Computed values

formula, space group, system, method, remark, result, observed
calcite-type magnesium carbonate, -, at 600 K, r2SCAN, -, median free path (heat carriers) 9.1 nm; median speed (heat carriers) 4.1 km/s; median lifetime (heat carriers) 2.2 ps, -
WMo3Se4S4, P3m1, electrons, r²SCAN with spin–orbit coupling, "The undoped crystal's own electrons and holes change the coefficient by 10 μV/K or more up to 10¹⁸ per cm³ at 600 K and up to 10¹⁹ at 900 K, and the second set's often at heavier doping and lower temperature too. Those values hang on the gap, and on giving electrons and holes the same relaxation time. r2SCAN usually makes a gap too narrow. HSE06 gives these bands a gap of 0.90 eV", Seebeck coefficient at 600 K (doping 1e+18 per cm³) -498 μV/K; Seebeck coefficient at 600 K (doping 1e+19 per cm³) -338 μV/K; Seebeck coefficient at 600 K (doping 1e+20 per cm³) -146 μV/K; Seebeck coefficient at 600 K (doping 1e+21 per cm³) -69 μV/K, -
TaNbO₅, Cc, at 600 K, r2SCAN, -, lattice thermal conductivity (a) 2.2 W/(m K); lattice thermal conductivity (b) 1.8 W/(m K); lattice thermal conductivity (c) 1.4 W/(m K), -
SrAu₂F₈, I422, conduction-band electrons, HSE06 with spin–orbit coupling, -, Seebeck coefficient at 300 K (doping 1e+18 per cm³) -699 μV/K; Seebeck coefficient at 300 K (doping 1e+19 per cm³) -500 μV/K; Seebeck coefficient at 300 K (doping 1e+20 per cm³) -305 μV/K; Seebeck coefficient at 300 K (doping 1e+21 per cm³) -125 μV/K, -
Cr2As, P4/nmm, -, r2SCAN, -, rms displacement along one axis at 0 K (Cr) 0.047 Å; rms displacement along one axis at 0 K (As) 0.040 Å, -
Ga₄GeS₇, Pc, -, r2SCAN, -, highest polar longitudinal frequency 415 cm-1, -
YBiSe₃, P2₁/m, -, r²SCAN and r²SCAN+rVV10, -, highest polar longitudinal frequency 237 cm-1, -
strontium tungstate, Cmc2₁, -, r2SCAN, has imaginary modes; without LO-TO splitting, highest zone-center phonon frequency 885 cm-1, SrWO4 (I41/a): highest zone-centre phonon = 921 cm⁻¹ (room-temperature Raman scattering)
Ba2MgGe2O7, P-421m, -, r2SCAN, -, mean phonon frequency (Ba) 100 cm-1; mean phonon frequency (Mg) 352 cm-1; mean phonon frequency (Ge) 294 cm-1; mean phonon frequency (O) 430 cm-1, -
Ba₂Sn₃O₈, C2/m, conduction-band electrons, r²SCAN with spin–orbit coupling, -, Seebeck coefficient at 300 K (doping 1e+18 per cm³) -371 μV/K; Seebeck coefficient at 300 K (doping 1e+19 per cm³) -184 μV/K; Seebeck coefficient at 300 K (doping 1e+20 per cm³) -54 μV/K, -
Mn3Co8Si5, Pm-3m, -, r2SCAN, -, rms displacement along one axis at 298 K (Mn) 0.057 Å; rms displacement along one axis at 298 K (Co) 0.058 Å; rms displacement along one axis at 298 K (Si) 0.062 Å, -
Mg₂Al₂Se₄S, P3̄m1, at 300 K, r²SCAN+rVV10, -, lattice thermal conductivity 5.5 W/(m K); isotopically pure lattice thermal conductivity 5.7 W/(m K); lattice thermal conductivity in 100 nm grains 3.8 W/(m K); lattice thermal diffusivity 3.3 mm²/s; isochoric heat capacity 1.67 MJ/(m³ K); heat capacity weighted anharmonic linewidth percent of frequency 2.3, -
KLiSi₂O₅, P2₁, at 300 K, r2SCAN, -, lattice thermal conductivity within one 100 nm grain (a) 1.2 W/(m K); lattice thermal conductivity within one 100 nm grain (b) 3.1 W/(m K); lattice thermal conductivity within one 100 nm grain (c) 2.5 W/(m K), -
BaAuAl₂, Cmcm, -, r2SCAN, -, resistivity at 300 K (a) 20 μΩ cm; resistivity at 300 K (b) 54 μΩ cm; resistivity at 300 K (c) 22 μΩ cm, -
ordered Sn₀.₇₅Ge₀.₂₅O₂, Immm, conduction-band electrons, PBEsol on HSE06 bands, -, density of states mass of all valleys at 300 K 0.24 m_e; effective density of states at 300 K 0.29 ×10¹⁹ per cm³; modelled Seebeck coefficient at 1e18 per cm3 at 300 K -260 μV/K; modelled highest power factor at 300 K 4.3 μW/(cm K²); electronic permittivity 4.10; static permittivity 13.5, -
MgPt(BO3)2, R-3, at 600 K, r2SCAN, -, lattice thermal conductivity 12 W/(m K); isotopically pure lattice thermal conductivity 12 W/(m K); lattice thermal conductivity in 100 nm grains 8.0 W/(m K); lattice thermal diffusivity 3.2 mm²/s; isochoric heat capacity 3.75 MJ/(m³ K); heat capacity weighted anharmonic linewidth percent of frequency 1.3, -